Computed values

[DFT (r2SCAN)] Mn2CoO3 (P-3m1) (remark: doubtful: the run may have ended in a false, metastable or unconverged electronic or spin state): computed band-gap energy = 0.00 eV
[DFT-PBEsol] Co₃TeO₆ (R-3, rhombohedral): magnetic moment per atom = 0.90 μ_B/atom
[DFT-PBE] Ge₃C (Pmn2₁, orthorhombic): N(E) within ~0.2 eV of EF = 0.077 states/eV per atom, modulus of rigidity (Hill average) = 68.70 GPa, polycrystalline Young's modulus (Hill) = 163.7 GPa, Poisson's ratio from the Hill-averaged bulk and shear moduli = 0.191, hardness (Vickers, empirical estimate) = 10.37 GPa, polycrystalline P-wave velocity = 5.779 km/s
[revTPSS] KYHf2O6 (P4/mmm): computed Eg^dir = 3.507 eV
[rev-vdW-DF2] ordered PbHf₀.₅Ti₀.₅O₃ (I4mm, tetragonal): cell volume per atom = 13.4 A^3/atom
[GFN1-xTB (tight binding)] 2H-WSSe (P6₃mc, hexagonal), biaxial ε∥ = -1%, (0001) plane: computed Eg^dir = 2.247 eV; vs measured: WSSe (alloy, P63/mmc): optical gap 1.77 eV (1 layer, micro-photoluminescence peak)
[SevenNet-l3i5 (machine-learned potential)] Cu4BiAs3S4 (Pm), -1.6% biaxial strain in the (001) plane: E_strained − E_unstrained = 2.674 meV per atom, average in-plane stress (σxx + σyy)/2 (tensile > 0) = -1.279 GPa
[DFT (LDA)] ScIn3Ga2N6 (Cm): electron effective mass m* = 0.13 m0
[DFT (LDA)] BAl₅N₅P (P3m1, trigonal): density ρ = 3.225 g/cm^3, average nearest-neighbor distance ⟨dNN⟩ = 1.840 angstrom, unit-cell parameter a = 3.108 angstrom, unit-cell parameter c = 15.18 angstrom, average B-site bond length (4 nearest neighbors) = 1.857 angstrom
[DFT-PBE] Ta₅VC₆ (P-3m1, trigonal): formation energy per atom = -0.61 eV per atom
[HSE06@PBE] Y₂SSe₂ (P-6m2, hexagonal), biaxial ε∥ = +1%, (0001) plane: computed band-gap energy = 1.85 eV
[bond-order (force field)] ordered Cd₀.₅Zn₀.₅Te (P-4m2, tetragonal), biaxial ε∥ = -1.2%, (110) plane: softest optical mode frequency at q = 0 (negative if unstable) = 89.26 cm⁻¹
[PET-MAD-S 1.6 (machine-learned potential)] CaZrRh2In10 (Pmmm): modulus of rigidity (Hill average) = 33.49 GPa, polycrystalline Young's modulus (Hill) = 86.25 GPa
[Stillinger-Weber (force field)] wurtzite ZnTe: cell volume per atom = 28.4 A^3/atom; vs measured: volume 27.59 Å³/atom (diffraction)
[DFT-PBE] Pt₃NiGe₂Si₂ (Pm, monoclinic), under uniaxial strain of +3.6% in the [010] direction (remark: doubtful): E_strained − E_unstrained = 7.882 meV per atom
[DFT (LDA)] AlBN₂ (P-6m2, hexagonal): cell volume per atom = 11.8 A^3/atom